Calculated properties

At the vdW-DF-C09 level, In4AsN3 (Pm-3m) (remark: doubtful: it includes the strain energy of another functional's geometry) shows a ΔEf of 0.32 eV atom⁻¹.
According to rev-vdW-DF2, the (110) surface of TiCuAl2 (P4/mmm) (4.0 Å film) (remark: doubtful: it includes the strain energy of another functional's geometry) has a surface energy per unit area of 1.56 J/m^2.
At the HSE06@PBE level, Au2O3 (Fdd2) shows a calculated electronic band gap of 2.42 eV.
At the LDA level, the (11-20) facet of ordered Ga0.5Al0.5N (R3m) (d_slab = 9.5 Å) shows a calculated lowest direct band-gap energy E_dir of 2.099 eV.
According to PBE+D3(BJ), ordered BiSbSe1.5S1.5 (Pm) (remark: doubtful: the gap is so narrow that the bands may be inverted) has a hole effective mass (harmonic mean over directions) of 0.416 mₑ.
At the PBE level, the (10-10) surface of BiPd (P63/mmc) (11.1 Å film) (remark: doubtful: it includes the strain energy of another functional's geometry) shows a surface energy per unit area of 0.63 J/m^2.
According to PET-OMat-S (machine-learned potential), ordered Ge0.5Sn1.5SiN4 (Pm) has a volume of 14.1 Å³ per atom.
According to RPBE, the (100) facet of theta-Al2O3 (C2/m) (d_slab = 11.6 Å) has an E_vac − E_CBM of 2.47 eV. Experimentally, Al2O3 (phase not stated) has an electron affinity of 1.92 eV.
At the LDA level, the (100) facet of orthorhombic NiGe (Pnma) (d_slab = 8.0 Å) shows a work function Φ of 4.72 eV.
According to PBE, In1 N3 Sc1 Y1 (I4mm) (remark: doubtful) has an electron band mass of 0.31 mₑ.
At the PBE level, the (100) facet of Nb1 O4 W1 (Cmmm) (d_slab = 7.0 Å) shows a mean distance to the closest neighbouring atom of 1.952 Å, a distance between the top and bottom atomic planes of the slab of 6.938 Å and a minimum atomic pair distance r_min of 1.876 Å.
According to r2SCAN, lautite (CuAsS) has a volume of 19.3 Å³ per atom. Experiment gives it a volume of 19.37 Å³/atom (diffraction).
At the PBE level, Li3 P1 S2 Se2 (Fmm2) shows a hole effective mass (harmonic mean over directions) of 1.234 mₑ.
At the PBEsol level, the (100) surface of BiInO3 (Pnma) (6.1 Å film) (remark: doubtful: it includes the strain energy of another functional's geometry) shows a surface energy per unit area of 0.80 J/m^2.
At the r2SCAN level, Al substituting for Si (site 1 of 2) in WMoSi2C4 (P3m1) (1 in 8) shows a density of states within about 0.4 eV of the Fermi energy of 0.384 states/eV per atom.
At the PBE level, Ge-site Sb in Cu2 Ge1 Se3 (Cm) (1/5 substitution) shows a lattice parameter a of 6.938 Å, a b-axis length of 11.89 Å, a unit cell dimension c of 4.114 Å, a ⟨d⟩ from the doped site to its 4 NNs of 2.730 Å and a relative change in volume per atom of 1.754 %.